DFT results

Formula	Symmetry	Case	lab value	Functional	Remark	Result
monoclinic Mg2HfGe3O10	Cm, No. 8	-	-	MACE-MPA-0 (machine-learned potential)	-	polycrystalline transverse sound velocity 3.549 km/s; Debye temperature derived from elastic moduli 519.9 K
tetragonal Y4MgZn	P4/mmm, No. 123	-	-	DFT-PBEsol	-	E_form -0.13 eV atom⁻¹
orthorhombic Pb2Sn2S3Te	Pmmm, No. 47	-	-	mBEEF	-	E_form -0.37 eV atom⁻¹
monoclinic InGaAl4N3P3	Cm, No. 8	+1.5% axial strain in the [100] direction	-	DFT-PBEsol	doubtful: the gap is so narrow that the bands may be crossed or inverted	calculated E_gap 0.06 eV
monoclinic Cu2ZnSnO4	C2/m, No. 12	-	-	DFT-r2SCAN	-	lowest ω_opt(Γ) (< 0 if imaginary) 83.22 cm⁻¹
cubic Y2PtAu	Fm-3m, No. 225	-	-	DFT-PBEsol	-	volume 21.4 A^3/atom
orthorhombic CdZn4Se4Te	Imm2, No. 44	-	-	vdW-DF-cx	doubtful: it includes the strain energy of another functional's geometry	E_form -0.54 eV atom⁻¹
tetragonal CdSnBi2	I-42d, No. 122	-	-	DFT (LDA)	-	C33 53.15 GPa; C44 20.10 GPa; Poisson's ratio (Voigt–Reuss–Hill average) 0.335; vL (polycrystal) 2.841 km/s; polycrystalline transverse sound velocity 1.416 km/s; Debye temperature derived from elastic moduli 143.2 K
orthorhombic BaCaIrAgN	Imma, No. 74	+1% (001) biaxial strain, out-of-plane dimension fixed	-	DFT-PBEsol	-	lowest ω_opt(Γ) (< 0 if imaginary) 16.75 cm⁻¹
Ti2ZrNi4Sb4	I-42m	+4.5% shear strain between [100] and [001]	-	DFT-r2SCAN	without LO-TO splitting	highest-frequency Γ mode without LO–TO splitting 275 cm⁻¹
rhombohedral Sn3GeO8	R-3, No. 148	-	-	DFT (LDA)	-	volume 10.2 A^3/atom
HfZr2Ru3	P4/mmm	-4.5% uniaxial strain along [001]	-	DFT-PBEsol	-	lowest ω_opt(Γ) (< 0 if imaginary) 78.19 cm⁻¹
tetragonal TaTiMoRh	P4mm, No. 99	-	-	PET-OMat-S (machine-learned potential)	-	C44 61.56 GPa; Poisson's ratio (Voigt–Reuss–Hill average) 0.336; vL (polycrystal) 5.186 km/s; polycrystalline transverse sound velocity 2.579 km/s; Debye temperature derived from elastic moduli 342.1 K
tetragonal TiNi2Si2	I4/mmm, No. 139	-	-	DFT-PBEsol	-	volume 12.6 A^3/atom
trigonal MgAs2O6	P-31m, No. 162	-	-	DFT (LDA)	without LO-TO splitting	highest-frequency Γ mode without LO–TO splitting 744 cm⁻¹
hexagonal Ru4SnN2O	P-6m2, No. 187	-	-	PET-OMat-S (machine-learned potential)	without LO-TO splitting	highest-frequency Γ mode without LO–TO splitting 469 cm⁻¹
tetragonal Li2MgH4	I4/mmm, No. 139	-	-	GW (G0W0 from r²SCAN)	-	calculated Eg (direct) 6.516 eV
orthorhombic W2IrRh	Cmmm, No. 65	-	-	PET-MAD-S 1.6 (machine-learned potential)	-	E_form -0.20 eV atom⁻¹
Na2InBiIBr5	P1	-	-	DFT-PBEsol	-	E_form -1.12 eV atom⁻¹
TiSnO4	I-4m2	+4.5% biaxial strain in the (001) plane, other dimensions held	-	mBEEF	-	calculated Eg (direct) 2.848 eV
rhombohedral Ba2CuAg	R3m, No. 160	-	-	DFT-PBEsol	-	calculated E_gap 0.00 eV
zinc-blende ZnS	-	+0.8% isotropic strain within the (110) plane	unstrained ZnS (F-43m): thermal conductivity 27 W/(m K) (300 K)	DFT-PBEsol	-	lowest ω_opt(Γ) (< 0 if imaginary) 272.0 cm⁻¹; κl,avg (300 K) 39.68 W m-1 K-1; Tr(κL)/3 at 300 K with zero isotopic mass variance 45.13 W m-1 K-1
MgScNi	I4mm	-	-	DFT (LDA)	-	volume 16.9 A^3/atom
trigonal Mn6N	P-31m, No. 162	-1.6% isotropic strain within the (0001) plane	-	r²SCAN+rVV10	-	calculated E_gap 0.00 eV